Calculated properties

Within DFT-HSE06, Sr2HfZrS6 in P21/c is found to have a calculated smallest valence-to-conduction band separation at the same k-point of 2.15 eV.

Within DFT-HSE06, CuZn2NiS4 in I-42m is found to have a calculated smallest valence-to-conduction band separation at the same k-point of 0.82 eV.

Within DFT-HSE06, PtSn2O6 in P42/mnm is found to have a calculated smallest valence-to-conduction band separation at the same k-point of 3.10 eV and a calculated energy gap including spin-orbit interaction of 3.17 eV.

Within DFT-HSE06, KAl2PSe2 in P-4m2 is found to have a calculated smallest valence-to-conduction band separation at the same k-point of 2.66 eV.

Within DFT-HSE06, Ca2GeSe4 in Pnma is found to have a calculated smallest valence-to-conduction band separation at the same k-point of 2.87 eV and a calculated energy gap including spin-orbit interaction of 2.63 eV.

InVI3 in P63/mmc was studied in DFT-HSE06, where its calculated smallest valence-to-conduction band separation at the same k-point equals 2.80 eV.

PbHf6O13 in P-1 was studied in DFT-HSE06, where its calculated smallest valence-to-conduction band separation at the same k-point equals 3.97 eV.

Ba2HfO4 in I4/mmm was studied in DFT-HSE06, where its calculated smallest valence-to-conduction band separation at the same k-point equals 5.05 eV.

Within DFT-HSE06, K3LiCaCl6 in R-3c is found to have a calculated smallest valence-to-conduction band separation at the same k-point of 6.79 eV.

Within DFT-HSE06, LaYAl2O6 in Pmc21 is found to have a calculated smallest valence-to-conduction band separation at the same k-point of 6.40 eV.

Ga2Se5 in C2/m was studied in DFT-HSE06, where its calculated smallest valence-to-conduction band separation at the same k-point equals 2.13 eV and its calculated energy gap including spin-orbit interaction equals 1.72 eV.

Tl2TiF6 in P63mc was studied in DFT-r2SCAN, where its calculated smallest valence-to-conduction band separation at the same k-point equals 4.19 eV.

Ca4PoSe3 in R-3m was studied in DFT-r2SCAN, where its calculated smallest valence-to-conduction band separation at the same k-point equals 2.30 eV.

YCuF4 in I41/a was studied in DFT-HSE06, where its calculated smallest valence-to-conduction band separation at the same k-point equals 3.26 eV and its calculated energy gap including spin-orbit interaction equals 3.23 eV.

ordered Mg0.25Zn0.75Te in P-43m was studied in r²SCAN+rVV10, where its calculated smallest valence-to-conduction band separation at the same k-point equals 1.91 eV. When Mg0.25Zn0.75Te (alloy, F-43m) is measured, the band gap is 2.4 eV (UV-vis-NIR transmittance).

Within DFT-HSE06, Ba3AlO3NHF in P212121 is found to have a calculated smallest valence-to-conduction band separation at the same k-point of 4.94 eV.